crystal	symmetry	case	method	result	experiment
TaNb3As2P2	Cm	-0.8% uniaxial strain along [010]	GGA-PBE	energy relative to the unstrained cell 0.716 meV/atom; uniaxial stress, positive in tension -1.704 GPa	-
La3TaO7	Cmmm	-1% biaxial strain in the (001) plane	MACE-MPA-0 (machine-learned potential)	volume 15.3 Å³ per atom	-
BiSbS3	R3m	-	r2SCAN+D3(BJ)	theoretical band gap 0.57 eV	-
HfZr3N4	P4/mmm	+2.4% biaxial strain in the (001) plane, other dimensions held	GGA-PBE	theoretical band gap 0.00 eV	-
CuPdNiZn	F-43m	-	GGA-PBEsol	mean Fermi velocity 6.829 10⁵ m/s	-
SnCuO2	-	2D sheet, -1.2% uniaxial strain in its plane, at right angles to a shortest lattice vector	PBE+D3(BJ)	theoretical band gap 0.00 eV	-
SnGe3O8	P2	+2% uniaxial strain along [001]	optB88-vdW	volume 10.4 Å³ per atom	-
KBe2BO3F2	R32	at 5 GPa	LAK	volume 9.8 Å³ per atom	KBe2BO3F2 (R-3c) at ambient pressure: volume 11.75 Å³/atom (291 K, diffraction)